Calculated properties

Formula, Symmetry, System, Theory, Remark, Result, experimental value
LuScTaNbO₈, "P2, monoclinic", "biaxial ε∥ = +3%, (010) plane", DFT (PBEsol), -, unit-cell parameter a 5.059 angstrom; lattice constant b 5.519 angstrom; c 5.301 angstrom; theoretical density 6.983 g cm⁻³; mean nearest-neighbour (NN) spacing 1.979 angstrom; shortest Lu nearest-neighbour distance 2.178 angstrom, -
HfPtS₂Te₂, -, "2D sheet, uniaxial strain εyy = +2%, y in-plane and ⊥ shortest lattice vector", PET-MAD-S 1.6 (machine-learned potential), -, energy difference ΔE with respect to the unstrained lattice 1.890 meV/atom; uniaxial stress (tension positive) 0.781 N/m, -
Ga, "Cmce, orthorhombic", [010] axis strained uniaxially by -1.6%, PW91, -, density of states within about 0.2 eV of the Fermi energy 0.220 states/eV per atom, -
TiSi₂TaC₄, "P3m1, trigonal", [0001] axis strained uniaxially by +3%, DFT (PBE), -, average transverse strain -0.681 %, -
bcc Si, "Im-3m, cubic", -, r2SCAN meta-GGA, -, density of states within about 0.2 eV of the Fermi energy 0.424 states/eV per atom; ⟨vF⟩ 19.49 10⁵ m/s, -
ScBN₂, "Pmmn, orthorhombic", same cell size and shape as AlBN₂, optB88-vdW, -, electron effective mass 0.66 m_e, -
ScTaO₄, "P2₁, monoclinic", -, PET-MAD-S 1.6 (machine-learned potential), -, average volume per atom 10.9 Å3/atom, -
LiGaMo₂O₈, "P-1, triclinic", -, r2SCAN meta-GGA, doubtful: two programs disagree under PBEsol, c 7.309 angstrom, "a = 6.723, b = 7.098, c = 7.258 Å (single crystal, 293 K, single-crystal diffraction, on the paper's own axes)"
cubic GaN, -, -, DFT (PBE), -, calculated min. direct gap 1.567 eV, "band gap = 3.3 eV (zincblende, 0 K)"
ScAlSi₂O₇, "C2, monoclinic", "biaxial ε∥ = +1.5%, (100) plane", DFT (PBE), -, unit-cell parameter a 6.274 angstrom; lattice constant b 8.350 angstrom; c 4.704 angstrom; theoretical density 3.315 g cm⁻³; mean nearest-neighbour (NN) spacing 1.713 angstrom; shortest Al nearest-neighbour distance 1.931 angstrom, -
MnN, "I-4m2, tetragonal", "biaxial ε∥ = +1.5%, (001) plane", DFT (PBE), -, unit-cell parameter a 3.080 angstrom; c 4.237 angstrom; theoretical density 5.698 g cm⁻³; mean nearest-neighbour (NN) spacing 1.869 angstrom; shortest Mn nearest-neighbour distance 1.869 angstrom; maximum distance from Mn to its first-shell neighbors 1.869 angstrom, -
cubic perovskite CsCdF₃, "Pm-3m, cubic", "biaxial ε∥ = +3%, (111) plane", HSE06@PBE, -, calculated band gap Eg 5.15 eV, -
ordered In₀.₂₅Al₀.₇₅N, "Pm, monoclinic", -, PBEsol0, -, calculated min. direct gap 3.880 eV, -
ordered Zr₀.₂₅Hf₀.₇₅Si, "Pm, monoclinic", -, r²SCAN+rVV10, -, density of states within about 0.2 eV of the Fermi energy 0.207 states/eV per atom, -
Pt3Ni, Pm-3m, on the lattice of Fe3Ni, DFT (PBE), doubtful, density of states within about 0.2 eV of the Fermi energy 1.271 states/eV per atom, -
GeSe₂, "Ibam, orthorhombic", -, r²SCAN+D3(BJ), -, theoretical density 4.386 g cm⁻³; mean nearest-neighbour (NN) spacing 2.370 angstrom; unit-cell parameter a 6.210 angstrom; lattice constant b 9.172 angstrom; c 6.132 angstrom; average distance from the Ge site to its 4 nearest neighbors 2.370 angstrom, GeSe2 (amorphous): density = 4.22 g/cm³
MnFe₃Ni₁₂, "P4/mmm, tetragonal", "biaxial ε∥ = +1.6%, (001) plane", DFT (PBE), -, density of states within about 0.4 eV of the Fermi energy 0.840 states/eV per atom; near-EF spin polarization -42.97 %; highest spin moment of any atom 3.292 μ_B, -
ordered In₁.₅Al₀.₅BN₃, "Cm, monoclinic", under 2.5 GPa, r2SCAN meta-GGA, -, unit-cell parameter a 12.02 angstrom; lattice constant b 3.138 angstrom; c 7.215 angstrom; theoretical density 6.011 g cm⁻³; mean nearest-neighbour (NN) spacing 1.735 angstrom, -
In₂Ga₃AlAs₆, "P3m1, trigonal", "biaxial ε∥ = -0.5%, (0001) plane", DFT (PBE), doubtful: so small a gap may close between the k-points, calculated band gap Eg 0.07 eV, -
HfSiC2, R3m, +1.5% uniaxial strain along [1-100], PET-OMat-S (machine-learned potential), -, average volume per atom 13.5 Å3/atom, -
GaAl3P2Sb2, R3m, -, SevenNet-l3i5 (machine-learned potential), -, average volume per atom 25.3 Å3/atom, -
CdSe, "P6₃mc, hexagonal", same cell size and shape as CdS, DFT (PBEsol), -, electron effective mass 0.07 m_e, "unstrained CdSe (phase not stated): electron mass = 0.13 m_e (300 K, zincblende and wurtzite not distinguished)"
MoVSe₄, "P-6m2, hexagonal", -, rev-vdW-DF2, -, density of states within about 0.2 eV of the Fermi energy 0.272 states/eV per atom; near-EF spin polarization -28.28 %; highest spin moment of any atom 0.836 μ_B, -
CoPdSi₂, "P2₁, monoclinic", [010] axis strained uniaxially by -3%, DFT (PBE), -, density of states within about 0.2 eV of the Fermi energy 0.408 states/eV per atom, -
CeOTe, F-43m, -, DFT (PBE), -, lowest optical-branch frequency at the BZ center (negative for an imaginary mode) -133.3 cm-1, -
BaSi₆N₈, "Imm2, orthorhombic", -, GLLB-SC, -, calculated band gap Eg 5.69 eV, -
Ti₃PtS₈, "R-3m, rhombohedral", -, PET-MAD-S 1.6 (machine-learned potential), -, bulk modulus K 50 GPa, -
CdZnSe2, Cm, -1.6% biaxial strain in the (001) plane, PET-OMat-S (machine-learned potential), -, average volume per atom 26.2 Å3/atom, -
CuPt-ordered In₀.₅Al₀.₅P, "R3m, rhombohedral", under 1 GPa, DFT (PBEsol), -, volume change -1.271 %, -
Li₂CdGe, "Fm-3m, cubic", -, r2SCAN meta-GGA, -, average volume per atom 16.3 Å3/atom, -
ordered PbHf₀.₅Ti₀.₅O₃, "I4/m, tetragonal", -, HSEsol, -, calculated min. direct gap 3.665 eV, -
ZrTa₂C₃, "P2₁/m, monoclinic", [001] axis strained uniaxially by +0.5%, SevenNet-0 (machine-learned potential), -, average volume per atom 11.8 Å3/atom, -